Computed values

PdAg6Au2In3 in P3m1
functional: TASK
near-Fermi-level density of states (DOS, window half-width ≈ 0.4 eV): 0.266 states/eV per atom

Ti2SnS3Se3 in P3m1, -1.5% [1-100] uniaxial strain
functional: DFT-LDA
calculated bandgap energy: 0.00 eV

Cd2ZnSSe2 in Cmc2_1
functional: vdW-DF-cx
directional harmonic mean hole mass ⟨1/mh*⟩⁻¹: 0.263 mₑ

V2OH2F2 in C2/c
functional: DFT-LDA
highest spin moment of any atom: 1.834 μ_B

C12H8AgN5O3 in C2, external pressure of 4.5 GPa
functional: HSE06+D3(BJ)
remark: doubtful
directional harmonic mean hole mass ⟨1/mh*⟩⁻¹: 3.958 mₑ

Al5Sb3Se3 in Pmm2, +2.4% strain along the [010] axis, no transverse cell relaxation
functional: HLE17
electron band mass: 0.22 mₑ

Ti5Fe4Au in P4/mmm
functional: optB86b-vdW
remark: doubtful: it includes the strain energy of another functional's geometry
enthalpy of formation: -0.46 eV/atom

Hf2Se3 in C2/m
functional: DFT-LDA
near-Fermi-level density of states (DOS, window half-width ≈ 0.2 eV): 0.409 states/eV per atom

ordered AuBr0.5I0.5, two-dimensional structure
functional: r2SCAN meta-GGA
remark: doubtful
electron affinity (EA): 5.20 eV

Au2Al2S3Te in C2
functional: PET-OMat-S (machine-learned potential)
mean atomic volume: 23.9 A^3/atom

Cu2ZnSi2 in C2/m
functional: HSEsol
near-Fermi-level density of states (DOS, window half-width ≈ 0.2 eV): 0.224 states/eV per atom

CaYCo in Cmcm, AFM, alternating (100) planes
functional: GGA-PBEsol
net magnetization: 0.00 μB/atom

D022 VPt3 in I4/mmm
functional: PBEsol+SOC
net magnetization: 0.14 μB/atom
experimental value: saturation moment per atom = 0.025 μB (4.2 K, high-field magnetization to 150 kOe)

Ba2Pb4TiO8 in I4/mmm
functional: MACE-MPA-0 (machine-learned potential)
mean atomic volume: 19.0 A^3/atom

Au5Al2 in C2/c, constrained to the Cd5Al2 lattice
functional: SCAN
near-Fermi-level density of states (DOS, window half-width ≈ 0.4 eV): 0.323 states/eV per atom

Hf3PtS6Se2 in P3m1
functional: rev-vdW-DF2
mean atomic volume: 22.4 A^3/atom

CCl3F3Si in C2/m, external pressure of 2 GPa
functional: rVV10
electron band mass: 1.86 mₑ

CaSrZr2O6 in I-42m, external pressure of 4 GPa
functional: BEEF-vdW
mean atomic volume: 13.6 A^3/atom

TiMo2S2Se4 in P3m1, external pressure of 0.5 GPa
functional: DFT-LDA
mean atomic volume: 18.1 A^3/atom

FeCu2 in P2_1/m
functional: MACE-MPA-0 (machine-learned potential)
remark: not the ground state
mean atomic volume: 12.1 A^3/atom

Pb2ZnO3 in P-3m1
functional: PBEsol+D3(BJ)
mean atomic volume: 14.1 A^3/atom

CoBi2O6 in P-31m
functional: GGA-PBEsol
remark: doubtful
bulk elastic modulus: 130 GPa

MgZn5Se2Te4 in P3m1, (0001)-plane biaxial strain: -1.2%
functional: r2SCAN meta-GGA
mean atomic volume: 26.9 A^3/atom

Ga4AlAsP4 in Imm2
functional: HLE16
directional harmonic mean hole mass ⟨1/mh*⟩⁻¹: 0.311 mₑ